First-principles data

Br7 K5 [C2/m, monoclinic]
functional: r²SCAN+rVV10
average volume per atom: 36 A^3/atom

I3 Tl1 [C2/m, monoclinic]
functional: r²SCAN+rVV10
average volume per atom: 42 A^3/atom

Ca2 Cu1 Li1 P2 [Pnma, orthorhombic]
functional: r²SCAN
average volume per atom: 19 A^3/atom

Ca1 F1 O3 P1 [Cc, monoclinic]
functional: r²SCAN
average volume per atom: 12 A^3/atom

LiNiO2 [P21/c]
functional: r²SCAN
average volume per atom: 8 A^3/atom

Hf3 Ni2 Sc1 [Fmm2, orthorhombic]
functional: r²SCAN
average volume per atom: 18 A^3/atom

O3 Sr1 Te1 [Cc, monoclinic], NSP calculation
functional: r²SCAN
average volume per atom: 17 A^3/atom
measured: O3 Sr1 Te1 (C2): volume 17.89 Å³/atom (295 K, diffraction)

ordered PdTe₀.₅Se₀.₅ [R3m, rhombohedral]
functional: optB86b-vdW
average volume per atom: 21 A^3/atom

MgCu2-type HfMo₂
functional: r²SCAN
average volume per atom: 18 A^3/atom
measured: volume 17.93 Å³/atom (diffraction)

Cl1 O1 Sc1 [Pmmn, orthorhombic]
functional: r²SCAN
average volume per atom: 19 A^3/atom

B3 Li1 N6 Sr4 [Im3̄m, cubic]
functional: r²SCAN
average volume per atom: 15 A^3/atom
measured: volume 14.80 Å³/atom (diffraction)

Ba2 O6 Sb1 Ta1 [Fm3̄m, cubic]
functional: r²SCAN+rVV10
average volume per atom: 15 A^3/atom

La1 Nb1 O4 [P2₁/c, monoclinic]
functional: r²SCAN
average volume per atom: 14 A^3/atom
measured: La1 Nb1 O4 (C2/c): volume 13.85 Å³/atom (diffraction)

Cl1 I1 K1 [I4/mmm, tetragonal]
functional: r²SCAN+rVV10
average volume per atom: 36 A^3/atom

B1 Lu1 O3 [C2/m, monoclinic]
functional: r²SCAN
average volume per atom: 13 A^3/atom
measured: B1 Lu1 O3 (R-3c): volume 11.31 Å³/atom (diffraction)

H3 La1 Rh1 [P2₁/m, monoclinic]
functional: r²SCAN
average volume per atom: 12 A^3/atom

B1 N1 [F4̄3m, cubic]
functional: r²SCAN+D4
average volume per atom: 6 A^3/atom
measured: volume 5.91 Å³/atom (diffraction)

Al1 F4 K1 [P6̄2m, hexagonal]
functional: DFT-LDA
average volume per atom: 13 A^3/atom
measured: Al1 F4 K1 (P4/mbm): volume 13.05 Å³/atom (diffraction)

Ca3La2Ge3O12 [Ia-3d]
functional: r²SCAN
average volume per atom: 14 A^3/atom

Ba1 O8 Re2 [C2/m, monoclinic]
functional: r²SCAN
average volume per atom: 18 A^3/atom

BaAlSi [P-6m2]
functional: r²SCAN+rVV10
average volume per atom: 28 A^3/atom

PdBr2 [Pnnm]
functional: r²SCAN+rVV10
average volume per atom: 27 A^3/atom
measured: PdBr2 (C2/c): volume 27.39 Å³/atom (diffraction)

CsHgScSe3 [Cmcm]
functional: r²SCAN+rVV10
average volume per atom: 29 A^3/atom

double perovskite Sr₂AlTaO₆
functional: r²SCAN
average volume per atom: 12 A^3/atom